DFT results

According to LAK, a sheet of Cd$_2$Mg$_2$I$_5$Cl$_3$ (+4% biaxial strain in its plane) has a computed bandgap energy of 3.0 eV.

According to DFT-PBEsol, ceria (CeO2) (space group Fm-3m) has an atomic volume of 13 Å³/atom. In experiments on it, the volume is 13.18 Å³/atom (298 K, diffraction).

According to rev-vdW-DF2, MoSTe (space group P3m1, #156) (+0.5% biaxial strain in the (0001) plane) has an atomic volume of 22 Å³/atom.

According to TPSS, LiNbO3 (space group R3) (R3 order with 43% unlike pairs) (remark: doubtful: it includes the strain energy of another functional's geometry) has an energy difference ΔE with respect to the R3c ordered configuration of 135.5 meV atom⁻¹.

According to DFT-r2SCAN, K$_2$B$_4$MnO$_9$ (space group C2, #5) has a max. atomic spin moment m$_s$ of 2.880 μB.

At the MACE-MPA-0 (machine-learned potential) level, TiCo6Ge6 (space group P6/mmm) (+2% biaxial strain in the (11-20) plane) shows an atomic volume of 13 Å³/atom.

According to DFT-PBEsol, anticotunnite Li$_2$S has an average electron effective mass of 0.85 mₑ.

According to SCAN, Au$_4$Mn (space group I4/m, #87) has a total magnetic moment per atom of 0.9 μB/atom. Experiment gives it a saturation moment per atom of 0.82 μB (tetragonal Ni4Mo-type, 4 K, SQUID magnetometry).

According to DFT-PBE, VC (space group P-6m2) has a ΔH$_f$ of -0.1 eV atom⁻¹. As measured, VC (NaCl type, Fm-3m) has a formation enthalpy of -100.9 kJ/mol.

According to PBE0@PBE, Mo$_3$WSeTe$_7$ (space group P3m1, #156) (+0.75% biaxial strain in the (0001) plane) has a computed lowest direct band-gap energy E$_{dir}$ of 1.833 eV.

At the DFT-PBE level, LaFe2As2 (space group P3221) shows a total magnetic moment per atom of 0.2 μB/atom.

According to AM05, zinc-blende GaP (space group F-43m) has a Voigt-Reuss-Hill Poisson ratio ν$_{VRH}$ of 0.233, an empirically predicted hardness H$_V$ of 8.155 GPa, a longitudinal acoustic velocity (polycrystalline average) of 6.162 km s⁻¹, an aggregate shear-wave velocity V$_S$ of 3.636 km s⁻¹ and a θ$_D$ from the mean sound velocity of 438.5 K. In experiments on GaP (F-43m), the Poisson's ratio is 0.31 (single crystal), the Knoop hardness is 9.45 GPa (zincblende), the longitudinal speed of sound is 6.32 km/s (298 K), the transverse speed of sound is 3.75 km/s and the Debye temperature is 444 K (from elastic constants).

At the HSE03 level, ZrPbO$_3$ (space group Pm$\bar{3}$m, #221) (on the lattice of PbTiO3) shows a computed lowest direct band-gap energy E$_{dir}$ of 3.236 eV.

At the PET-MAD-S 1.6 (machine-learned potential) level, MgAgZn2 (space group Fm-3m) (at 12 GPa) (remark: without LO-TO splitting) shows a highest optical phonon frequency at Γ of 306 1/cm.

According to PBE+D3(BJ), In$_8$Te$_2$Se$_3$S$_3$ (space group Pm, #6) (+1.5% biaxial strain in the (001) plane) has an atomic volume of 30 Å³/atom.

At the LAK level, Al$_2$YLaO$_6$ (space group R32, #155) (-1.5% biaxial strain in the (0001) plane) shows a direction-averaged hole mass m$_h$ (harmonic mean) of 1.688 mₑ, an E$_{strain}$ of 7.927 meV atom⁻¹ and an average in-plane stress (tensile positive) of -7.688 GPa.